ZnKP (No. 194) by r²SCAN => E_f -0.6 eV/atom
rhombohedral barium titanium oxide (No. 160) by r²SCAN => E_f -3.4 eV/atom [experimental value: BaTiO3 (tetragonal, P4mm): formation enthalpy = -1641 kJ/mol]
Al5V (No. 182) by r²SCAN => E_f -0.2 eV/atom
Mn8Ba8O23 (No. 38) by r2SCAN+U => E_f -2.6 eV/atom
Y2SiSe (R-3m) by r2SCAN+rVV10 => E_f -1.5 eV/atom
Ni2PrSi2 (No. 139) by r²SCAN => E_f -0.8 eV/atom
Ta2Tb2C3 (No. 166) by r²SCAN => E_f -0.6 eV/atom
GaY (No. 166) by r2SCAN+rVV10 => E_f -0.5 eV/atom [experimental value: GaY (Cmcm): formation enthalpy = -140 kJ/mol (powder, high-temperature direct synthesis calorimetry)]
SnCuPt2 (No. 139) by DFT-LDA => E_f -0.3 eV/atom
NiMo3B3 (No. 63) by r²SCAN => E_f -0.5 eV/atom
PrBa2SbO6 (No. 148) by r²SCAN => E_f -2.8 eV/atom
Pd16RuSi15 (No. 8) by r²SCAN => E_f -0.5 eV/atom
ZrMn4Al8 (I4/mmm) by r²SCAN => E_f -0.3 eV/atom
Ba15SrCu16O24 (Cm) by r2SCANh => E_f -1.9 eV/atom
CrSr8Ba7O16 (No. 12) by r2SCAN0 => E_f -2.8 eV/atom
InV3O9 (P21/m) by HSE => E_f -2.1 eV/atom